First-principles data

At the r²SCAN level, PaPt₃ in P6₃/mmc, no. 194 shows a volume of 18.0 Å³/atom. According to r²SCAN, CaSeO3 in P21/c has a volume of 14.2 Å³/atom. According to r2SCAN+rVV10, ordered Mg₀.₅Cd₀.₅Se₀.₅S₀.₅ in P3m1, no. 156 has a volume of 25.4 Å³/atom. According to revTPSS, Co3NiSi8 in Pm-3m has a volume of 12.5 Å³/atom. According to r2SCAN+rVV10, Ag₃AsSe₄ in P2₁, no. 4 (no spin) has a volume of 24.0 Å³/atom. At the r²SCAN level, AuCd₁₅O₈Te₈ in P1, no. 1 shows a volume of 23.9 Å³/atom. At the r²SCAN level, SrPb3O4 in P-62c shows a volume of 19.7 Å³/atom. At the r²SCAN level, Mg₂O₁₅Ti₇ in P2₁/m, no. 11 shows a volume of 11.4 Å³/atom. At the r²SCAN level, 2H-BaMnO₃ in P6₃/mmc, no. 194 shows a volume of 13.6 Å³/atom. As measured, BaMnO3 (P63/mmc) has a volume of 13.54 Å³/atom (diffraction). At the r²SCAN level, BiO₄Sc in I4₁md, no. 109 shows a volume of 13.0 Å³/atom. At the r²SCAN level, Rh₂Sn₂Zn₃ in P6₃/mmc, no. 194 shows a volume of 17.4 Å³/atom. According to r2SCAN+rVV10, N₁₈W in P3̄, no. 147 has a volume of 14.2 Å³/atom. According to r2SCAN+U, Ho₂MnNiO₆ in P2₁/c, no. 14 has a volume of 10.7 Å³/atom. According to r²SCAN, ScCo in Pm-3m (no spin) has a volume of 14.9 Å³/atom. When ScCo (Pm-3m) is measured, the volume is 15.55 Å³/atom (diffraction). At the r2SCAN+rVV10 level, Ca₄HfN₄ in P1̄, no. 2 shows a volume of 16.6 Å³/atom. According to r²SCAN, Ga₃Nd in P6₃/mmc, no. 194 has a volume of 20.5 Å³/atom. According to optB86b-vdW, GeSe in Cmcm, no. 63 has a volume of 22.8 Å³/atom. When GeSe (Pnma) is measured, the volume is 22.91 Å³/atom (diffraction). At the r2SCAN+U level, Mn₂O₅V in C2/c, no. 15 shows a volume of 12.3 Å³/atom. At the HSE level, GaLuN₂ in Pna2₁, no. 33 shows a volume of 13.8 Å³/atom. According to r2SCAN+rVV10, Ca3C3Cl2 in Cmcm has a volume of 18.2 Å³/atom. At the r²SCAN level, O₁₂P₂STaY in Cc, no. 9 shows a volume of 15.4 Å³/atom. According to r²SCAN, CuLi₃O₂ in Ibam, no. 72 has a volume of 9.2 Å³/atom. According to r²SCAN, Ga₄O₇Pb in C2/c, no. 15 has a volume of 14.4 Å³/atom. At the r²SCAN level, Ta44VB90 in C2/m shows a volume of 9.1 Å³/atom. According to r2SCANh, Al₂MoO₆ in P4₂/mnm, no. 136 has a volume of 9.5 Å³/atom. At the r²SCAN level, CoPd₇ in I4/mmm, no. 139 shows a volume of 14.6 Å³/atom. According to r²SCAN, Cu₂Ga₃Mg in Immm, no. 71 has a volume of 15.5 Å³/atom. At the r²SCAN level, AsCuPd₅ in P4/mmm, no. 123 shows a volume of 15.2 Å³/atom. At the r²SCAN level, HfIr₂Si in Cmcm, no. 63 shows a volume of 15.3 Å³/atom. According to r2SCAN+rVV10, InIrLu₂ in Fm3̄m, no. 225 has a volume of 20.9 Å³/atom. At the r²SCAN level, cubic perovskite O₃SrTa in Pm3̄m, no. 221 shows a volume of 13.1 Å³/atom. At the r²SCAN level, CHf₃Zn₃ in Fd3̄m, no. 227 shows a volume of 15.6 Å³/atom.